{"formula": "sodium lithium tantalum oxide NaLiTa2O6", "sg": "R32", "case": "uniaxial strain ε = +1.5% along [1-100]", "xc": "HSE06@PBE", "calculated E_g^dir [eV]": 4.782}
{"formula": "molybdenum tungsten sulfide MoWS4", "sg": "P-6m2", "case": "biaxial ε_∥ = -2%, (0001) plane", "xc": "PBE0@PBE", "calculated E_g^dir [eV]": 3.208, "experiment": "unstrained MoWS4 (alloy, P63/mmc): smallest direct gap = 1.92 eV (80 K, reflectance)"}
{"formula": "TiSiO4", "sg": "F-43m", "xc": "DFT-PBE", "calculated E_g^dir [eV]": 4.128}
{"formula": "Cd2STe", "sg": "P3m1", "case": "+4.5% equibiaxial strain in (0001), other strain components zero", "xc": "B3LYP", "calculated E_g^dir [eV]": 1.252}
{"formula": "barium silver oxide BaAg2O2", "sg": "I41/amd", "case": "biaxial ε_∥ = +1%, (110) plane", "xc": "DFT-PBEsol", "calculated E_g^dir [eV]": 1.747}
{"formula": "SbTaC2", "case": "sheet", "xc": "HSEsol", "calculated E_g^dir [eV]": 2.666}
{"formula": "zirconium titanium sulfide ZrTiS4", "sg": "P-3m1", "case": "shear strain of +5.4% between the [0001] and [1-100] directions", "xc": "DFT-HSE06", "remark": "doubtful: the step to a band edge, which was taken from another method's bands, may not hold here", "calculated E_g^dir [eV]": 1.023}
{"formula": "MgCd3Te4", "sg": "P3m1", "case": "+1% uniaxial strain along [11-20]", "xc": "HSE06@PBE", "calculated E_g^dir [eV]": 1.589}